Simulation summary

formula, space group, system, measured, theory, remark, result
rhombohedral CsC2N2Br, R-3m, -, -, DFT (PBEsol), -, energy of formation 0.09 eV per atom
Cu2InGaSe4, I-4, +1% uniaxial strain along [110], -, r2SCAN+D3(BJ)-ATM, -, volume 23.0 Å³ per atom
cubic intermetallic Li2PdAl, F-43m, with the lattice vectors of Li2AgAl, -, DFT (r2SCAN), -, electron-phonon coupling constant λ 0.451; electrons' mean free path at 300 K 9.443 nm
A15 niobium, -, -, Nb (Im-3m): volume = 18.56 Å³/atom (diffraction), GFN1-xTB (tight binding), -, volume 20.1 Å³ per atom
rhombohedral Pb3MgSe2Te2, R3m, under biaxial strain of -1% in the (10-10) plane, -, DFT (PBEsol), -, lowest optical phonon at the zone centre (negative if imaginary) 40.00 cm⁻¹
CsRbSr2P2, P4mm, -, -, DFT (PBEsol), -, energy of formation -0.72 eV per atom
tetragonal CsNaMg2As2 (cesium sodium magnesium arsenide), P4mm, -, -, MS2, -, calculated band gap 1.16 eV
orthorhombic Cs2Pd3Se4 (cesium palladium selenide), Fmmm, with the lattice vectors of Cs2Ni3Se4, -, hybrid DFT (HSE06), -, calculated smallest direct gap 1.885 eV
orthorhombic intermetallic TaNi5, Cmmm, under biaxial strain of -2.25% in the (001) plane, -, DFT (PBEsol), -, "density of states within about 0.2 eV of the Fermi level 0.788 states/eV per atom; energy relative to the unstrained cell 12.22 meV/atom; mean in-plane stress, positive in tension -7.783 GPa"
rhombohedral MgCd2Zn2O5 (magnesium cadmium zinc oxide), R3m, under biaxial strain of +2% in the (10-10) plane, -, DFT (LDA), doubtful: the gap is so narrow that the bands may be crossed or inverted, calculated band gap 0.10 eV
monoclinic SrCaI3Br, C2/m, -, -, DFT (LDA), doubtful: it includes the strain energy of another functional's geometry, energy of mixing from SrCaI4 and SrCaBr4 in the P2/m structure 2.398 meV/atom
tetragonal RbK3Se2 (rubidium potassium selenide), P-4m2, -, -, DFT (PBEsol), without LO-TO splitting, top optical phonon 141 cm⁻¹
trigonal Hf2ZrCN2, P3m1, -, -, rev-vdW-DF2, -, density of states within about 0.2 eV of the Fermi level 0.262 states/eV per atom
tetragonal AuGeP2, I-42d, -, -, MACE-MPA-0 (machine-learned potential), -, volume 20.9 Å³ per atom
hexagonal V4AuC2P, P-6m2, -, -, DFT (PBEsol), -, elastic constant C33 360.3 GPa; elastic constant C44 100.3 GPa; Poisson's ratio (Hill average) 0.299; longitudinal speed of sound in a polycrystal 6.615 km/s; transverse speed of sound in a polycrystal 3.542 km/s; elastic Debye temperature 522.1 K
rock-salt scandium monosulfide, Fm-3m, -, -, rev-vdW-DF2, -, density of states within about 0.4 eV of the Fermi level 0.545 states/eV per atom